{"formula": "Ta2GaC", "sg": "R-3m", "xc": "GGA-PBEsol", "calculated band gap [eV]": 0.0}
{"formula": "Nb2TaMo6", "sg": "C2/m", "case": "-4.5% uniaxial strain along [100]", "xc": "HSE", "calculated band gap [eV]": 0.0}
{"formula": "Li2O", "sg": "Pnma", "xc": "DD-RSH-CAM", "calculated band gap [eV]": 9.5, "measured": "Li2O (Fm-3m): optical gap = 6.6 eV (optical absorption)"}
{"formula": "Ir7Ni", "sg": "Fm-3m", "case": "+3% uniaxial strain along [110], other dimensions held", "xc": "r²SCAN", "calculated band gap [eV]": 0.0}
{"formula": "Y4BiSbS4", "sg": "P4/mmm", "xc": "HSE", "calculated band gap [eV]": 0.0}
{"formula": "GaNbO4", "sg": "P1", "case": "P1 order with 65% unlike pairs", "xc": "LC-ωPBE", "calculated band gap [eV]": 9.7}
{"formula": "hexagonal Pd2Si", "case": "-0.75% uniaxial strain along [11-20]", "xc": "HSE", "calculated band gap [eV]": 0.0, "measured": "unstrained Pd2Si (P-62m): band gap = 0 eV (a metal, no gap)"}
{"formula": "CaMg3La2Ni4", "sg": "C222", "case": "on the lattice of CaMg3La2Pt4", "xc": "HISS", "calculated band gap [eV]": 0.0}
{"formula": "Sr2BiSbO6", "sg": "R-3", "xc": "HSE", "calculated band gap [eV]": 3.3}
{"formula": "BaHOBr", "sg": "P6_3mc", "xc": "HSE", "calculated band gap [eV]": 5.9}
{"formula": "Zr3TiO8", "sg": "P-43m", "case": "+2.4% biaxial strain in the (001) plane, other dimensions held", "xc": "HSE", "calculated band gap [eV]": 5.1}
{"formula": "CH7N7O4", "sg": "Pc", "xc": "r2SCAN+D3(BJ)", "calculated band gap [eV]": 2.6}
{"formula": "TlCu2InCl6", "sg": "R-3", "case": "-0.75% uniaxial strain along [11-20]", "xc": "GW (G₀W₀@r2SCAN)", "calculated band gap [eV]": 2.8}
{"formula": "Ir3Pt2Al5", "sg": "P4/mmm", "xc": "GGA-PBEsol", "calculated band gap [eV]": 0.0}
{"formula": "AuPbBi", "sg": "Fddd", "xc": "HSE", "calculated band gap [eV]": 0.0}
{"formula": "Sr3Bi2Se6", "sg": "R-3m", "xc": "TASK", "calculated band gap [eV]": 1.6}
{"formula": "CsMg4PAs2", "sg": "P4/mmm", "xc": "DD-r2SCANH", "calculated band gap [eV]": 2.2}
{"formula": "LaZnSi2", "sg": "P2_1/m", "case": "-0.75% uniaxial strain along [100]", "xc": "r²SCAN", "calculated band gap [eV]": 0.0}
{"formula": "PdNiSi2", "sg": "P4mm", "xc": "sX-LDA", "calculated band gap [eV]": 0.0}
{"formula": "HfPoSe4", "sg": "P2/m", "xc": "HSE", "calculated band gap [eV]": 1.7}
{"formula": "wurtzite LiBr", "xc": "GW (G₀W₀@PBE)", "calculated band gap [eV]": 7.3, "measured": "LiBr (rock salt, Fm-3m): band gap = 7.6 eV (mostly low-temperature values)"}
{"formula": "InGaS3", "sg": "P6_3/mmc", "xc": "HSE03", "calculated band gap [eV]": 0.7, "measured": "InGaS3 (P61): band gap = 2.73 eV (imaging spectroscopic ellipsometry)"}
{"formula": "Pb2Cd2SnSe5", "sg": "R-3m", "case": "R-3m order with 25% unlike pairs", "xc": "HSE", "calculated band gap [eV]": 0.8}
{"formula": "C10H12Cl2AgN4O2", "sg": "P-1", "xc": "LDA", "calculated band gap [eV]": 0.0}
{"formula": "In5GaP4Sb2", "sg": "Cm", "xc": "r2SCAN+D3(BJ)", "remark": "doubtful: the gap is so narrow that the bands may be crossed or inverted", "calculated band gap [eV]": 0.1}
{"formula": "Ac2SiI2", "sg": "P-3m1", "case": "+2% biaxial strain in the (0001) plane, other dimensions held", "xc": "r2SCANh", "calculated band gap [eV]": 1.1}
{"formula": "C20H16Br2", "sg": "P-1", "case": "-1.5% biaxial strain in the (001) plane", "xc": "HSE06+D3", "calculated band gap [eV]": 4.2}
{"formula": "Nb5Cu3", "sg": "P4/mmm", "case": "on the lattice of Zr5Cu3", "xc": "BEEF-vdW", "calculated band gap [eV]": 0.0}
{"formula": "In2Al4AsPSb4", "sg": "Cm", "case": "+1.12% shear strain between [001] and [010]", "xc": "vdW-DF2", "calculated band gap [eV]": 0.0}
{"formula": "TaZrCoSi2", "sg": "C2/m", "case": "on the lattice of HfZrCoSi2", "xc": "GGA-PBEsol", "calculated band gap [eV]": 0.0}
{"formula": "TeAs2", "sg": "P-3m1", "xc": "HSE06+D3(BJ)", "calculated band gap [eV]": 0.0}
{"formula": "In4NSb3", "sg": "P3m1", "xc": "r²SCAN", "calculated band gap [eV]": 0.0}